Calculated properties

[OFR2] Z-phase NbCrN, +2% uniaxial deformation along [001], cell otherwise fixed: density of states within about 0.2 eV of the Fermi level = 0.377 states/eV per atom, energy relative to the unstrained cell = 6.492 meV/atom, uniaxial stress, positive in tension = 9.342 GPa
[PBEsol] Cs₄H₄TeSSe₂ in Cm (remark: doubtful: the cell and its end members may not have kept one structure): energy of mixing from Cs2H2SSe and Cs2H2TeSe in the P1 structure = 0.969 meV/atom
[HSE06] RbClF in I4/mmm: lattice constant a = 4.022 Å, lattice constant c = 19.08 Å, density = 3.010 g/cm³, mean distance to the nearest neighbour = 2.431 Å, mean distance from Rb to its 5 nearest neighbours = 2.839 Å
[HSE06] HfCuSn intermetallic in F4̄3m: density of states within about 0.2 eV of the Fermi level = 0.404 states/eV per atom, mean Fermi velocity = 7.056 10⁵ m/s, shear modulus (Hill average) = 58.87 GPa, Young's modulus (Hill average) = 151.2 GPa, elastic constant C11 = 199.4 GPa, elastic constant C12 = 75.35 GPa
[r2SCAN] Cd₆S₅Se in P3m1: mean electron effective mass = 0.14 m_e
[HSE06] PtSi₄C₄Sn in P3m1: theoretical band gap = 0.00 eV
[DD-PBE0+SOC] CuAlSe₂ (copper aluminum selenide) in P4₂/m: theoretical smallest direct gap = 4.443 eV; vs measured: CuAlSe2 (I-42d): band gap 2.67 eV (295 K)
[SOGGA11] Ta₃W₂Ru intermetallic in P4/mmm: volume = 16.8 Å³/atom
[PBEsol] HfTa₂C₂ (hafnium tantalum carbide) in Immm: volume = 13.5 Å³/atom
[PBEsol] KTlTeSe4 in Cm, +1.6% biaxial strain in the (001) plane (remark: doubtful): static dielectric constant = 31.4
[PET-OMAD-S (machine-learned potential)] TiZrTa2Si2 in I4mm: shear modulus (Hill average) = 47.80 GPa, Young's modulus (Hill average) = 129.9 GPa, elastic constant C11 = 181.9 GPa, elastic constant C12 = 173.6 GPa, elastic constant C13 = 94.43 GPa, elastic constant C33 = 298.7 GPa
[HSE03] Ni₂CuAl intermetallic in P4/mmm (remark: without LO-TO splitting): highest zone-center phonon frequency = 311 cm-1
[TASK] ZrGe₂C₃ in Imm2: mean electron effective mass = 0.34 m_e
[PBEsol+DMFT] Ni₉CdIn₂ intermetallic in P3̄m1: largest lasting moment of a d shell in the paramagnet = 0.261 μB, largest instantaneous moment of a d shell = 0.998 μB, mass enhancement of the quasiparticles = 2.036
[PBEsol] SrNbNO₂ in P4mm: volume = 13.6 Å³/atom
[PBEsol] Zn₈AgAu intermetallic in P2/m, at the lattice parameters of Ni₈AgAu: density of states within about 0.2 eV of the Fermi level = 0.253 states/eV per atom
[PBEsol+DMFT] LaRuIrGa₂ intermetallic in I4̄m2: largest lasting moment of a d shell in the paramagnet = 0.071 μB, largest instantaneous moment of a d shell = 1.472 μB, mass enhancement of the quasiparticles = 1.055
[r2SCAN] CuCdAlSe₃ (copper cadmium aluminum selenide) in Cm: lowest optical phonon at the zone centre (negative if imaginary) = 47.29 cm⁻¹, mean lattice thermal conductivity at 300 K = 4.533 W/(m K), mean lattice thermal conductivity at 300 K with a single isotope of each element = 4.572 W/(m K)
[HSE06] CrAl₂ScN (chromium aluminum scandium nitride) in P4/mmm, at the lattice parameters of CrFe₂ScN: net magnetic moment = 0.47 μB/atom
[r2SCAN] Ba₃LaO₄ (barium lanthanum oxide) in I4/mmm: volume = 20.0 Å³/atom
[SCAN+rVV10] Ba₂FeCd intermetallic in R3m: largest spin moment on one atom = 3.024 μB
[HSE06] Cd₂Br₅Cl in C2 (remark: doubtful: it includes the strain energy of another functional's geometry): energy of mixing from CdBr3 and CdCl3 in the C2 structure = -16.82 meV/atom
[r2SCAN] Cr₄Ir₃Rh intermetallic in I4/mmm: density of states within about 0.4 eV of the Fermi level = 0.970 states/eV per atom, highest zone-centre vibration of the computed cell = 236.6 cm⁻¹
[PBEsol] Cd₂Sn₂SSe₃ in Pmm2 (remark: without LO-TO splitting): highest zone-center phonon frequency = 183 cm-1
[r2SCAN] Zr₃Ga intermetallic in Pm3̄m (remark: doubtful: two programs disagree under PBEsol): phonon-limited resistivity at 300 K = 33.2 μΩ cm
[r2SCAN] Na₂LiWO₃F₃ in R3: density = 4.610 g/cm³, mean distance to the nearest neighbour = 1.994 Å, lattice constant a = 5.320 Å, lattice constant c = 15.07 Å, mean distance from Na to its 6 nearest neighbours = 2.322 Å, mean distance from Li to its 6 nearest neighbours = 2.121 Å
[PBEsol] Rb₂Li₂ThO₄ (rubidium lithium thorium oxide) in C2/m, (010)-plane biaxial strain: +1.5%: static dielectric constant = 14.8
[HSE06] ZrTiW₂Si₂ (zirconium titanium tungsten silicide) in P4mm: formation energy = -0.50 eV/atom
[SevenNet-l3i5 (machine-learned potential)] BaZrN₂O₈ in P3̄m1: formation energy = -1.30 eV/atom
[AM05] Cd₂Mg₂S₃Se in Pmm2: volume = 24.7 Å³/atom
[PBEsol] Pt₄Cd intermetallic in R3̄m (remark: without LO-TO splitting): highest zone-center phonon frequency = 187 cm-1
[r2SCAN] Nb2WMoC4 in P3m1: volume = 10.9 Å³/atom